## Ba4Cu2O7 in Cmmm
HSE06 results
theoretical bandgap energy: 2.0 eV

## PbZr7O16 in P1
HSE06 results
theoretical bandgap energy: 3.8 eV

## Zn2Sn2Sb3P in C2
HSE06 results
theoretical bandgap energy: 0.6 eV

## MgZn7Hf8F48 in R-3
PBE0 results
theoretical bandgap energy: 9.5 eV

## Rb2WF6 in P-3m1
HSE06 results
theoretical bandgap energy: 2.0 eV

## CaIn2O4 in Pnma
r2SCAN results
theoretical bandgap energy: 2.6 eV
measured: band gap = 3.88 eV (orthorhombic, powder, diffuse reflectance)

## MgZn2Te3 in Imm2
HSE06 results
theoretical bandgap energy: 2.5 eV

## V2Fe3Ge in P63/mmc
r2SCAN results
theoretical bandgap energy: 0.0 eV

## Ti4AlN2 in Cmcm
HSE06 results
theoretical bandgap energy: 0.0 eV

## Cu2InAlTe4 in I-4
an optimally tuned hybrid with spin-orbit coupling results
theoretical bandgap energy: 1.6 eV

## Ag2MgGeS4 in I-4
HSE06 results
theoretical bandgap energy: 2.4 eV

## NaInO2 in R-3m
DD-RSH-CAM with spin-orbit coupling results
theoretical bandgap energy: 5.1 eV
measured: band gap = 3.9 eV (powder)